Within r2SCAN, ordered In<sub>0.6</sub>Al<sub>0.4</sub>As [R3m] (P = 1 GPa) is found to have a lowest optical phonon frequency at Γ (imaginary shown as negative) of 34.82 cm^-1.
Within PBEsol, ZnCl2 [I-42d] is found to have a lowest optical phonon frequency at Γ (imaginary shown as negative) of 66.94 cm^-1.
Within PBEsol+DMFT, Sn<sub>2</sub>MoSc<sub>3</sub>N<sub>2</sub> [P3m1] is found to have a largest persistent d-electron local moment in the paramagnet of 0.120 μB, a maximum equal-time d-shell moment of 1.740 μB and a quasiparticle mass enhancement of 1.055.
half-Heusler HfIrAs [F-43m] was studied in PBEsol, where its V/N equals 18.7 Å^3/atom.
Within PBEsol, Ti<sub>2</sub>Si<sub>3</sub>C<sub>5</sub> [I-4m2] is found to have a calculated lowest direct bandgap of 0.303 eV.
SnNiCa [P4/nmm] was studied in PBEsol+SOC, where its average DOS within approximately ±0.2 eV of the Fermi level equals 0.734 states/eV per atom.
Within optB88-vdW, Al2C [P63/mmc] is found to have an average DOS within approximately ±0.2 eV of the Fermi level of 0.052 states/eV per atom.
Within r2SCAN, magnesium orthovanadate [Cmce] is found to have an a of 6.032 Å, a b-axis lattice constant of 11.44 Å, a lattice constant c of 8.288 Å, a mass per unit volume of 3.516 g/cm3, a mean NN distance of 1.788 Å and a shortest O nearest-neighbour distance of 1.695 Å. Experiment gives it a = 6.062, b = 11.44, c = 8.315 Å (powder, 298 K, X-ray diffraction, on the paper's own axes) and a density of 3.473 g/cm³ (orthorhombic, calculated from X-ray cell).
Within r2SCAN, ordered In<sub>0.5</sub>Al<sub>0.5</sub>Te [C2/m] (remark: without LO-TO splitting) is found to have a highest Γ-point phonon frequency of 355 cm^-1.
B20 RuGe [P213] (-0.5% uniaxial strain along [110]) was studied in B3PW91 (remark: doubtful), where its calculated bandgap equals 0.97 eV. In the lab, unstrained RuGe (B20 cubic, P213) shows a band gap of 0.15 eV (ceramic, electrical resistivity).
Within r2SCAN, KHBr<sub>2</sub> [R-3m] is found to have a mass per unit volume of 2.279 g/cm3, a mean NN distance of 2.104 Å, an a of 5.120 Å, a lattice constant c of 19.25 Å and an average distance from the Br site to its first coordination shell of 1.698 Å.
Pd<sub>3</sub>Mg<sub>2</sub>Sb [P-3m1] (under biaxial strain of +2.4% in the (0001) plane) was studied in HSE06, where its lowest optical phonon frequency at Γ (imaginary shown as negative) equals 61.73 cm^-1.
Pt<sub>2</sub>HfSr [P4/mmm] was studied in SevenNet-l3i5 (machine-learned potential), where its V/N equals 21.2 Å^3/atom.
Within PBEsol, AlCoTi [I4mm] (-0.5% uniaxial strain parallel to [001]) is found to have a (ρλ)_ab of 12.15 10⁻¹⁶ Ω m², a c-axis resistivity–mean free path product of 13.02 10⁻¹⁶ Ω m², an energy relative to the unstrained structure of 0.163 meV/atom and a uniaxial stress (tension positive) of -0.527 GPa.
Within PET-OMAD-S+D3(BJ) (machine-learned potential), MgBaPH [P6<sub>3</sub>mc] (-3% (0001) biaxial strain, out-of-plane dimension fixed) is found to have a lowest optical phonon frequency at Γ (imaginary shown as negative) of 77.60 cm^-1.
Within r2SCAN+SOC, Zn<sub>2</sub>CdBe<sub>2</sub>S<sub>5</sub> [R3m] is found to have an electron band mass of 0.27 mₑ.